Ta7B2 (Pmmn) was studied in r²SCAN, where its density ρ equals 15.79 g cm⁻³, its decomposition energy ΔEd (compound minus competing phases) equals 23 meV atom⁻¹, its E_coh equals 7.96 eV atom⁻¹ and its DOS at the Fermi level equals 0.73 per eV per atom. monoclinic Ag2VO9S2 (No. 9) was studied in r²SCAN+U+rVV10, where its B0 equals 48 GPa. Within r²SCAN, monoclinic TiGe3 (No. 11) is found to have a density ρ of 5.76 g cm⁻³, a decomposition energy ΔEd (compound minus competing phases) of 92 meV atom⁻¹, an E_coh of 4.32 eV atom⁻¹ and a DOS at the Fermi level of 0.26 per eV per atom. triclinic ZnCO3·5H2O (No. 1) was studied in the RPA on the volume (on r²SCAN's orbitals), where its RPA atomic volume equals 8.53 Å³ per atom. Within r²SCAN+U, MnScTiO5 (Pnma) is found to have a density ρ of 3.89 g cm⁻³ and a decomposition energy ΔEd (compound minus competing phases) of 56 meV atom⁻¹. Within r²SCAN, a hexagonal Mn5Ge3(10-12) slab (No. 193) is found to have a surface energy σ of 1.15 J/m². rhombohedral Ru3CoY2 (No. 166) was studied in r²SCAN, where its enthalpy of formation equals -0.26 eV atom⁻¹. As measured, Bi2O3 (β) has a band gap of 2.75 eV (powder, particles about 150 nm). Within HSE06 with spin-orbit coupling, Bi2O3 (Fd-3m) is found to have a calculated electronic band gap of 3.51 eV. Within r²SCAN+DMFT at 600 K with a fixed double counting, rhombohedral Ni2Mn2SiAs (No. 160) (double counting: fixed, kelvin: 600) is found to have a percentage of magnetic-ion-derived states at the poorer edge of the DMFT gap Eg, reported as 0 if Eg is zero or set by a wide band of 0.00 %. Within r²SCAN with independent particles and HSE06's gap, at 589 nm, triclinic Cs5GeO3N2H3 (No. 1) (gap: HSE06, wavelength: 589, thickness: 500) is found to have an index of refraction at λ = 589 nm (if hν is below the direct bandgap) of 1.82 and a double refraction at 589 nm (if that is longer than the direct-gap wavelength) of 0.048. Within r²SCAN+rVV10, the (111) surface of cubic Si(CN2)2 (silicon dicarbodiimide) (No. 224) (remark: perhaps lowered by a distortion) is found to have a surface energy σ of 0.95 J/m². Within r²SCAN+DMFT at 600 K with a fixed double counting, Fe4CoB3 (Fmm2) is found to have a percentage of magnetic-ion-derived states at the poorer edge of the DMFT gap Eg, reported as 0 if Eg is zero or set by a wide band of 0.00 %. Ni2Pd9InSe2 (P4/mmm) (double counting: fixed, bands: r2scan, kelvin: 600) was studied in r²SCAN+DMFT at 600 K with a fixed double counting, paramagnetic, where its DMFT-calculated electronic gap of the paramagnet equals 0.0 eV, its largest persistent on-site moment along one axis in the paramagnetic DMFT solution equals 0.78 Bohr magnetons and its maximum DMFT instantaneous local moment √⟨m_z²⟩ equals 1.04 Bohr magnetons. monoclinic Sn3O5 (No. 10) was studied in r²SCAN+rVV10, where its density ρ equals 6.59 g cm⁻³, its decomposition energy ΔEd (compound minus competing phases) equals 42 meV atom⁻¹ and its E_coh equals 4.87 eV atom⁻¹. triclinic CoSr2TeSe5 (No. 1) was studied in r²SCAN, where its density ρ equals 4.98 g cm⁻³, its decomposition energy ΔEd (compound minus competing phases) equals 64 meV atom⁻¹, its E_coh equals 3.69 eV atom⁻¹ and its DOS at the Fermi level equals 0.16 per eV per atom. a monoclinic GaNi2MnMg2(001) slab (No. 5) was studied in r²SCAN, where its surface energy σ equals 1.14 J/m². tetragonal MoFe2O6 (No. 109) was studied in r²SCAN+U, where its average volume per atom equals 10.8 Å³ per atom. a trigonal Na7K2Sb3(0001) slab (No. 164) was studied in r²SCAN (remark: may be polar), where its surface energy σ equals 0.42 J/m². Within r²SCAN+DMFT at 600 K with a fixed double counting, Co3Pt (Pmmn) is found to have a percentage of magnetic-ion-derived states at the poorer edge of the DMFT gap Eg, reported as 0 if Eg is zero or set by a wide band of 0.00 %. LaMoGa (Pnma) was studied in r²SCAN, where its average volume per atom equals 22.1 Å³ per atom. tetragonal Cd2MgTeSe2 (No. 119) was studied in r²SCAN+rVV10, where its density ρ equals 5.02 g cm⁻³, its decomposition energy ΔEd (compound minus competing phases) equals 24 meV atom⁻¹ and its E_coh equals 2.95 eV atom⁻¹. Within r²SCAN+rVV10, orthorhombic BaTlF5 (No. 62) is found to have an enthalpy of formation of -3.03 eV atom⁻¹. orthorhombic Nb2RuO7 (No. 52) was studied in r²SCAN+rVV10, where its calculated smallest direct band-gap energy Eg,dir equals 0.30 eV. TaO2(NO3) (P21/c) was studied in r²SCAN+rVV10, where its enthalpy of formation equals -1.67 eV atom⁻¹. Within r²SCAN+rVV10, triclinic Mo2Te3 (No. 2) is found to have an enthalpy of formation of -0.13 eV atom⁻¹. Within r²SCAN+rVV10, Sr4MgAs8O24I2 (P-3) is found to have an average volume per atom of 14.4 Å³ per atom. MnBe6Al2 (Imm2) was studied in r²SCAN, where its largest site-resolved magnetic moment equals 2.14 Bohr magnetons, its μ0M equals 0.00 T, its spin polarization ratio at the Fermi energy (absolute value) equals 0.00 % and its energy of the lowest non-ferromagnetic order relative to the ferromagnetic state equals -221.8 meV per magnetic atom. Be7Si2O11 (Pna21) was studied in r²SCAN, where its average volume per atom equals 8.1 Å³ per atom. cubic OsMn (No. 221) was studied in r²SCAN, where its r2SCAN saturation magnetization μ_0M_s equals 1.31 T. Experimentally, NaGaH4 (Cmcm) has a volume of 13.32 Å³/atom (diffraction). Within r²SCAN, tetragonal NaGaH4 (sodium tetrahydridogallate) (No. 88) is found to have an average volume per atom of 11.7 Å³ per atom. Within r²SCAN, tetragonal SmLaSiO5 (No. 139) is found to have an enthalpy of formation of -3.37 eV atom⁻¹. tetragonal Mo12CoZn5Si3O48 (No. 82) was studied in r²SCAN+U, where its density ρ equals 1.13 g cm⁻³ and its decomposition energy ΔEd (compound minus competing phases) equals 128 meV atom⁻¹.